{"compound": "CaPb3", "space_group": "#221", "system": "under biaxial strain of -3% in the (001) plane", "experiment": "unstrained CaPb3 (Pm-3m): volume = 29.25 Å³/atom (diffraction)", "method": "GGA-PBEsol", "volume [Å³ per atom]": 28.1}
{"compound": "PtTi4Al5", "space_group": "#83", "method": "DFT-LDA", "calculated band gap [eV]": 0.00}
{"compound": "SbPOCl8", "space_group": "Pnma", "system": "at 1.5 GPa", "method": "MN15-L", "calculated smallest direct gap [eV]": 2.984}
{"compound": "Co4PdCu", "space_group": "#174", "system": "ε_[11-20] = +1.6%, uniaxial", "method": "r²SCAN", "density of states within about 0.2 eV of the Fermi level [states/eV per atom]": 0.734, "spin polarisation near the Fermi level [%]": -62.35, "largest spin moment on one atom [μB]": 1.961}